First-principles data

According to PET-MAD-S 1.6 (machine-learned potential), SnHfO4 (space group No. 115) (at 6 GPa) has a volume of 11.0 Å³/atom.

Measurements on unstrained PtS (P42/mmc) find a volume of 18.36 Å³/atom (diffraction). At the PET-OMAD-S (machine-learned potential) level, platinum monosulfide (space group No. 84) (-1% biaxial strain in the (100) plane) shows a volume of 16.7 Å³/atom.

According to B1WC, B4SbAs3 (space group No. 215) has a volume of 14.5 Å³/atom.

At the HSE06 hybrid DFT level, MgCa3Si6 (space group No. 6) shows a volume of 24.5 Å³/atom.

According to PET-OMat-S (machine-learned potential), Mg2CuAu3Zn10 (space group Cm) has a volume of 16.3 Å³/atom.

At the rVV10 level, NbSn2TiSe8 (space group No. 156) shows a volume of 25.0 Å³/atom.

According to DFT (PBEsol), MnPbBaO4 (space group No. 107) (remark: doubtful: it relaxed to a cell whose proportions differ from the given one's by over 8%) has a volume of 13.7 Å³/atom.

Experiment gives CaTiO3 (I4/mcm) a volume of 11.76 Å³/atom (298 K, diffraction). At the vdW-DF-C09 level, tetragonal CaTiO3 (space group I4/mcm) shows a volume of 11.1 Å³/atom.

At the PET-OMat-S (machine-learned potential) level, AlIr2Mn (space group No. 123) shows a volume of 13.8 Å³/atom.

At the DFT-LDA level, Na3TeF (space group No. 221) shows a volume of 19.1 Å³/atom.

At the r2SCAN+D3(BJ) level, W2TiS6 (space group P-6m2) shows a volume of 18.8 Å³/atom.

At the r2SCAN meta-GGA level, AlGa6P6As (space group No. 160) (at 1 GPa) shows a volume of 20.4 Å³/atom.

According to SevenNet-0 (machine-learned potential), Ga6Al2Lu (space group No. 191) has a volume of 18.2 Å³/atom.

Experiment gives unstrained BaSi2 (P-3m1) a volume of 25.20 Å³/atom (diffraction). According to PET-OMat-S (machine-learned potential), trigonal barium disilicide (space group No. 164) (+1.5% biaxial strain in the (11-20) plane) has a volume of 26.3 Å³/atom.

At the PET-OMat-S (machine-learned potential) level, Ag6Pd (space group No. 166) shows a volume of 17.5 Å³/atom.

According to DFT (PBEsol), Sn4Ge2S3Te3 (space group No. 10) (at 4.5 GPa) has a volume of 24.2 Å³/atom.